formula  space group  system  theory  remark  result  measured
InSb<sub>3</sub>SeTe<sub>5</sub>  Cm  -  PBEsol+D3  doubtful: it includes the strain energy of another functional's geometry  E<sub>form</sub> -0.11 eV/atom  -
TaCo7  P4/mmm  -  PET-OMat-S (machine-learned potential)  -  second-order elastic constant C<sub>44</sub> 143.1 GPa  -
BaSnHf2O6  P4/mmm  -  PBE+U  -  atomic volume 14.5 A^3/atom  -
TiZrN<sub>2</sub>  R-3m  -  PBE  -  atomic volume 10.9 A^3/atom  -
ZnMgCl<sub>4</sub>  C2/m  ε<sub>biax</sub> = -1.6% in the (100) plane  MACE-MPA-0+D3(BJ) (machine-learned potential)  -  atomic volume 21.1 A^3/atom  -
Zn3Ge3P4F4  Imm2  at 1.5 GPa  PBE  -  length of lattice vector a 7.530 angstrom; cell length b 7.614 angstrom; c-axis length 8.933 angstrom; volumetric mass density 3.981 g/cc; average distance from each atom to its closest neighbor 2.134 angstrom; minimum distance from F to its nearest neighbors 2.041 angstrom  -
GaNi<sub>2</sub>As  Pmc2<sub>1</sub>  ε<sub>biax</sub> = +2% in the (001) plane  PBEsol  -  length of lattice vector a 3.591 angstrom; cell length b 5.794 angstrom; c-axis length 5.169 angstrom; volumetric mass density 8.093 g/cc; average distance from each atom to its closest neighbor 2.338 angstrom; minimum distance from Ga to its nearest neighbors 2.374 angstrom  -
Ga<sub>2</sub>NSb  P3m1  -  PBE  -  theoretical band gap 0.00 eV  -
Ta2O5  Cmmm  -  PBE0@PBE  -  theoretical band gap 4.65 eV  Ta2O5 (phase not stated): band gap = 3.9 eV
Na<sub>2</sub>BaS<sub>2</sub>  P-3m1  -  MACE-MPA-0 (machine-learned potential)  -  E<sub>form</sub> -1.48 eV/atom  -
chalcopyrite BeSiAs<sub>2</sub>  -  -  PBEsol  -  softest optical mode frequency at q = 0 (negative if unstable) 114.8 cm^-1  -
Pd<sub>15</sub>Cr<sub>5</sub>C  P4/mmm  -  PBE  -  maximum local spin moment 3.410 μ_B  -
ScLaTe<sub>3</sub>  P3m1  -  PBE+D3(BJ)  -  second-order elastic constant C<sub>33</sub> 33.67 GPa; second-order elastic constant C<sub>44</sub> 2.44 GPa; Poisson's ratio (Voigt–Reuss–Hill average) 0.412  -
HfZrCrN<sub>3</sub>  I4mm  -  BLYP  -  N(E) within ~0.2 eV of E<sub>F</sub> 0.320 states/eV per atom; spin polarization P close to the Fermi level 3.61 %; maximum local spin moment 2.759 μ_B  -
MgCaNCl  I-4m2  -  PET-MAD-S 1.6 (machine-learned potential)  -  E<sub>form</sub> -1.37 eV/atom  -
AlCdS<sub>2</sub>Cl  P2/m  -  MACE-MPA-0 (machine-learned potential)  -  atomic volume 23.9 A^3/atom  -
AlIn<sub>2</sub>N<sub>3</sub>  Immm  -  CHGNet 0.3.0 (machine-learned potential)  -  atomic volume 11.6 A^3/atom  -
Fe<sub>4</sub>HfY  F-43m  -  PBEsol  -  N(E) within ~0.2 eV of E<sub>F</sub> 0.728 states/eV per atom; spin polarization P close to the Fermi level 13.92 %; maximum local spin moment 1.761 μ_B  -
W2Mo2Te5SSe2  Cm  -  optB88-vdW  doubtful  effective mass of electrons 0.55 m₀  -
ReTa  P4/nmm  -  LAK  -  atomic volume 16.8 A^3/atom  -
Li2TiWO6  P4/m  -  r²SCAN  doubtful  hole effective mass m<sub>h</sub>* harmonically averaged over directions 1.785 m₀  -
AlInSc<sub>2</sub>O<sub>6</sub>  R3  ε<sub>biax</sub> = +2% in the (0001) plane  SevenNet-0 (machine-learned potential)  -  energy relative to the unstrained structure 9.770 meV per atom; average in-plane stress (tensile positive) 6.829 GPa  -
BaMgTi2O6  Pmm2  -  PBEsol  doubtful: it includes the strain energy of another functional's geometry  E<sub>form</sub> -2.97 eV/atom  -
TiSiC<sub>2</sub>  P6<sub>3</sub>mc  at 12 GPa  CHGNet 0.3.0 (machine-learned potential)  -  atomic volume 10.8 A^3/atom  -
TaSbO5  Pm  -  GW (G0W0 from PBE)  -  theoretical band gap 2.61 eV  -
tetragonal perovskite VPbO<sub>3</sub>  -  (100)-layered antiferromagnetic order  PBE+D3(BJ)  doubtful  energy relative to the ferromagnetically initialized configuration -6.57 meV per V atom  -
Mg<sub>2</sub>SSe  P-4m2  ε<sub>biax</sub> = +3.6% in the (001) plane  HSE06@PBE  -  theoretical band gap 3.55 eV  -
cesium hexachloroplatinate(IV)  Fm-3m  -1.5% [001] uniaxial strain  SevenNet-l3i5 (machine-learned potential)  -  atomic volume 32.5 A^3/atom  unstrained Cs2PtCl6 (Fm-3m): volume = 29.35 Å³/atom (diffraction)
AlB<sub>7</sub>N<sub>8</sub>  Imm2  at 3 GPa  PBE+D3(BJ)  -  length of lattice vector a 2.569 angstrom; cell length b 24.28 angstrom; c-axis length 4.519 angstrom; volumetric mass density 2.529 g/cc; average distance from each atom to its closest neighbor 1.473 angstrom; minimum distance from B to its nearest neighbors 1.328 angstrom  -
copper antimony diselenide  P3m1  -  PBE  -  E<sub>form</sub> -0.02 eV/atom  CuSbSe2 (Pnma): formation enthalpy = -98.49 kJ/mol (powder, 298 K, EMF)
Li2TaNbSe6  R3  -  HSE06@PBE  -  theoretical direct band gap 1.565 eV  -
Cr<sub>2</sub>LaKO<sub>6</sub>  P4/mmm  -  LDA  -  net magnetic moment μ 0.40 Bohr magnetons per atom  -